We ran DFT-HSE06 on a Zn_Ni^0 center (site 1 of 2) in hexagonal Ta-Ni-Zn compound TaNi6Zn (space group P-6m2) (24-atom supercell, referenced to the pure elements) (remark: doubtful: it includes the strain energy of another functional's geometry) and found that its E_f is 0.10 eV.

We ran SCAN+rVV10 on spinel CdAl2O4 (space group Fd-3m) and found that its E_form is -2.81 eV per atom. In the lab, it shows a formation enthalpy of -1917 kJ/mol (298 K, Kubaschewski's thermochemical tables).

When a V_S^0 center (site 4 of 4) in triclinic tantalum molybdenum sulfide (TaMoS4) (space group P1) (36-atom supercell, referenced to the pure elements) is calculated with HSE06+D3(BJ) (remark: doubtful: it includes the strain energy of another functional's geometry), the E_f is 3.32 eV.

When rhombohedral Fr-K-Au-Bi compound FrK2Au3Bi2 (space group R-3m) is calculated with PET-MAD-S 1.6 (machine-learned potential), the stiffness matrix element C44 is 14.22 GPa, the Hill-averaged Poisson ratio is 0.284, the longitudinal sound velocity vl (polycrystalline) is 2.012 km/s, the polycrystalline transverse sound velocity is 1.105 km/s and the Debye temperature from elastic constants is 112.9 K.

When a V_Hg^0 center in trigonal La-Pd-Hg compound LaPdHg (space group P31m) (27-atom supercell) is calculated with DFT-HSE06, the density of states within about 0.4 eV of the Fermi energy is 0.588 states/eV per atom.

When Pd substituting for In in rock-salt InP (space group Fm-3m) (1 in 16) is calculated with optB86b-vdW, the density of states within about 0.4 eV of the Fermi energy is 0.468 states/eV per atom.

When tetragonal Ni-Cu-Al compound Ni2CuAl3 (space group P4/mmm) is calculated with SevenNet-l3i5 (machine-learned potential), the E_form is -0.54 eV per atom.

We ran DFT-PBEsol on a Te_As center (site 7 of 8) in monoclinic In2GaBAs4 (space group Pm) (sublattice concentration 1/16) (remark: doubtful) and found that its ΔE_sub is 0.39 eV.

We ran PET-OMat-S (machine-learned potential) on the (11-20) face of rhombohedral HgGa4P4Se (space group R3m) (t_film = 7.8 Å) and found that its surface energy σ is 0.52 J/m^2.

We ran DFT-r2SCAN on the (001) face of tetragonal Hf-Ga-Al compound HfGaAl (space group P4/nmm) (t_film = 7.0 Å) and found that its work function Φ is 4.06 eV.

We ran DFT-HSE06 on a V_Fe^0 center (3-fold site) in rhombohedral iron tin bismuth oxide (Fe2SnBiO6) (space group R3) (40-atom supercell) (remark: not the ground state) and found that its spin polarization near EF is -100 %, its total spin moment per cell is 34 μB and its largest local magnetic moment (spin contribution) is 4.109 μB.

When a N_i^0 center in trigonal cobalt aluminum germanide (Co2AlGe2) (space group P-3m1) (30-atom supercell) is calculated with DFT-PBEsol (remark: doubtful: the average over energy may be far from the value at the Fermi level itself, and can even change the other way), the density of states within about 0.4 eV of the Fermi energy is 0.370 states/eV per atom.

We ran DFT-HSE06 on the (11-20) face of trigonal Ru-Co-Ag compound RuCo2Ag (space group P3m1) (t_film = 6.6 Å) and found that its density of states within about 0.2 eV of the Fermi energy is 0.346 states/eV per atom, its spin polarization near EF is -8.63 % and its largest local magnetic moment (spin contribution) is 2.249 μB.

When HfZrO4 (space group I41/amd) is calculated with evGW@r²SCAN, the theoretical largest Eg near the Fermi energy is 5.438 eV and the theoretical occupied-unoccupied gap is 5.438 eV.

We ran PET-OMat-S (machine-learned potential) on monoclinic La-Sc-Zn-Ga compound LaScZn8Ga4 (space group C2/m) and found that its mixing enthalpy with respect to Cmmm ScZn4Ga2 and Cmmm LaZn4Ga2 is 12.20 meV per atom.

When a neutral Ir vacancy (next to 10 Ir and 2 W) in WIr7 (space group Fm-3m) (32-atom cell) is calculated with DFT-PBEsol, the density of states within about 0.4 eV of the Fermi energy is 0.764 states/eV per atom.

We ran DFT-PBEsol on the (100) face of orthorhombic ordered Mg0.4Cd0.6Se0.4Te0.6 (space group Imm2) (t_film = 8.9 Å) (remark: doubtful: the cells may differ in a second way, such as a distortion that only some of them made, so their differences needn't come from the stated change) and found that its E_vac − E_CBM is 3.96 eV.

We ran DFT-r2SCAN on a H_i^0 center in tetragonal Mn-Fe-Ga compound Mn2FeGa (space group P4/mmm) (32-atom supercell) (remark: doubtful: it relaxed to a cell whose proportions differ from the given one's by over 8%) and found that its density of states within about 0.4 eV of the Fermi energy is 0.594 states/eV per atom, its spin polarization near EF is -55.72 %, its total spin moment per cell is 73.15 μB and its largest local magnetic moment (spin contribution) is 3.468 μB.

We ran DFT-r2SCAN on the (001) face of tetragonal calcium lanthanum nitride (CaLa4N4) (space group I4/m) (t_film = 5.3 Å) and found that its density of states within about 0.2 eV of the Fermi energy is 0.405 states/eV per atom.

When triclinic Lu2Ga2B4O11N (space group P1) is calculated with DFT-r2SCAN, the theoretical occupied-unoccupied gap is 1.887 eV.

When a neutral Pt vacancy in PtCu3Al (space group R3m) (35-atom cell, from the pure elements) is calculated with r²SCAN+SOC (remark: doubtful: it includes the strain energy of another functional's geometry), the E_f is 1.63 eV.

We ran DFT-HSE06 on the (010) face of monoclinic scandium oxide (Sc6O5) (space group C2/m) (t_film = 14.1 Å) (remark: doubtful: it includes the strain energy of another functional's geometry) and found that its surface energy σ is 1.40 J/m^2.

We ran DFT-HSE06 on monoclinic tantalum vanadium gallium germanide (Ta4V4Ga3Ge) (space group P2/m) and found that its theoretical band gap Eg is 0.00 eV.

We ran PET-MAD-S 1.6+D3(BJ) (machine-learned potential) on a S_Pt^0 center (next to 6 Se) in trigonal SnPt2S2Se4 (space group P3m1) (36-atom supercell, referenced to the pure elements) and found that its E_f is 2.48 eV.